First-principles data

| Crystal | Space group | System | measured | Theory | Remark | Result |
|---|---|---|---|---|---|---|
| β-GaSe | P63/mmc | Nb substituting for Ga, 1 in 16 | undoped GaSe (P63/mmc): band gap = 1.98 eV (295 K, optical absorption) | GW (G0W0 from r²SCAN) | - | computed maximum gap around the Fermi energy 1.067 eV; computed electronic gap between occupied and empty levels 1.067 eV |
| MnCu6Ga | Amm2, #38 | Co_Cu (site 2 of 4), 1 in 24 | - | PBEsol | - | average DOS within approximately ±0.4 eV of the Fermi level 0.447 states/eV per atom; total spin moment ms of the cell 0.035 μ_B; maximum atom-resolved spin moment 3.633 μ_B |
| MgCd4S2Se3 | Cm, #8 | Zn_Cd (site 2 of 4), 1 in 12 | - | r²SCAN+D3(BJ)-ATM | - | energy of substitution -0.10 eV |
| Sn2Te3 | R-3m, #166 | B_i (q = 0), 35-atom cell, Sn-rich | - | PET-MAD-S 1.6 (machine-learned potential) | doubtful: it includes the strain energy of another functional's geometry | energy of formation 1.78 eV |
| GaAl2PSb2 | P1, #1 | Se_Sb (site 2 of 4), 1 in 8 | - | mBJ | - | computed maximum gap around the Fermi energy 1.111 eV; computed electronic gap between occupied and empty levels 0.000 eV |
| RbKMgH4 | I4mm | (100) surface, 6.1 Å film | - | r²SCAN+rVV10 | - | electron affinity 0.69 eV |
| In5N2PAs2(100) slab | Imm2, #44 | 7.8 Å film | - | r2SCAN | - | average distance from each atom to its closest neighbor 2.302 angstrom; slab thickness d between the centres of the outermost atoms 7.179 angstrom; smallest interatomic separation 2.082 angstrom |
| Pd14ZnAs | Amm2, #38 | Ag_Pd (site 1 of 7), 1 in 28 | - | SCAN+rVV10 | doubtful: it includes the strain energy of another functional's geometry | energy of substitution -0.19 eV |